Computed values

## NOF (Pnma)
hybrid DFT (HSE06) results
calculated electronic band gap: 4.95 eV

## Ga₂SnI₄ (C2/m)
r2SCAN+rVV10 results
formation energy from the elements: -0.39 eV atom⁻¹

## KNO₃ (P6₃mc)
hybrid DFT (HSE06) results
calculated electronic band gap: 4.84 eV

## Li₂PbSnS₄ (I4̄2m)
r2SCAN+rVV10 results
calculated lowest direct bandgap: 2.55 eV

## LiMgNb₃O₉ (P3c1)
DFT (r2SCAN) results
net spin moment: 0.00 μB per atom

## Cs₂NiSb₂ (Cmcm), temperature: 300
Boltzmann equation in PET-MAD, on a structure that the potential relaxed and DFT didn't results
ratio of coherences' conductivity κ_C to total lattice thermal conductivity at room temperature (Boltzmann equation, machine-learned force field): 12 %
proportion of heat-carrying phonon scattering due to 4-phonon interactions at room temperature (Peierls-Boltzmann equation, machine-learning force field): 27 %
phonon mean free path at which the normalized cumulative κ_L reaches 0.5 (BTE with an MLFF, T = 300 K): 11.4 nm

## NaMgSb (Pnma)
hybrid DFT (HSE06) results
calculated lowest direct bandgap: 1.85 eV
calculated density: 3.56 g/cm^3
decomposition energy (negative if stable): -114 meV per atom

## orthorhombic BaCl2 (Pnma)
r2SCAN+rVV10 results
calculated density: 3.99 g/cm^3
decomposition energy (negative if stable): -2892 meV per atom
cohesion energy: 4.65 eV atom⁻¹
experiment: density 3.86 g/cm³ (α), cohesive energy 1282 kJ/mol (298 K, standard enthalpy of atomisation)

## InTiNbN₄ (Ima2)
DFT (r2SCAN) results
formation energy from the elements: -0.97 eV atom⁻¹

## Zr₂ReTc₃ (Cmcm)
DFT (r2SCAN) results
calculated density: 10.71 g/cm^3
decomposition energy (negative if stable): -2 meV per atom
cohesion energy: 6.65 eV atom⁻¹
DOS at the Fermi level: 0.87 per eV per atom

## Cs2Pt (P63/mmc)
r2SCAN+rVV10 results
V/N: 36.0 A^3/atom

## LuInSn2 (P4/mmm)
r2SCAN+rVV10, from the optical spectrum results
ħω_p (Drude): 7.60 eV

## Ag₂Hg₂GeO₄ (C2), temperature: 300
Boltzmann equation in PET-MAD, on a structure that the potential relaxed and DFT didn't results
ratio of coherences' conductivity κ_C to total lattice thermal conductivity at room temperature (Boltzmann equation, machine-learned force field): 8 %
proportion of heat-carrying phonon scattering due to 4-phonon interactions at room temperature (Peierls-Boltzmann equation, machine-learning force field): 13 %
phonon mean free path at which the normalized cumulative κ_L reaches 0.5 (BTE with an MLFF, T = 300 K): 38.0 nm

## layered LiTiO2 (R-3m)
DFT (r2SCAN) results
photon-energy span of the optically clear window above the lowest-lying plasmon mode: 2.70 eV
width of the photon-energy range with indefinite permittivity: 0.82 eV
chroma: 45
CIELAB lightness: 42
CIE a*: 41
yellowness (b*): 19

## Li2CaGeO4 (I-42m), wavelength: 1064
crystal optics for second-harmonic generation (r2SCAN's bands, shifted to HSE06's gap) results
Δn at 1064 nm: 0.010

## Na₃AlAs₂ (Ibam)
r2SCAN, of the electrons alone, at long wavelengths results
birefringence: 0.245
optical refractive index: 2.540

## CdSnSiO5 (C2/c)
hybrid DFT (HSE06) results
formation energy from the elements: -2.02 eV atom⁻¹

## TiSnO₄ (Pnc2)
hybrid DFT (HSE06) results
calculated lowest direct bandgap: 4.71 eV

## KMgBO₃ (P2₁3)
DFT (r2SCAN) results
hydrostatic piezoelectric charge coefficient: 0.0 pC/N
maximum shear piezoelectric coefficient: 3.0 pC/N
largest squared coupling factor of the thickness-shear mode: 0.5 %

## matlockite-type BaHCl
DFT (r2SCAN) results
V/N: 23.4 A^3/atom
experiment: volume 23.32 Å³/atom (diffraction)

## PdPtAl₄ (P4/mmm)
DFT (r2SCAN) results
V/N: 17.1 A^3/atom

## Re2Ga (P63/mmc)
DFT-PBEsol results
resistivity ρ at 300 K: 23.9 uOhm cm

## LuYO₃ (R3c)
r2SCAN+rVV10 results
formation energy from the elements: -3.88 eV atom⁻¹

## BaTl₂ (Imma)
PBEsol with the coupling to phonons results
electronic specific heat coefficient γ: 2.49 mJ/(mol K²)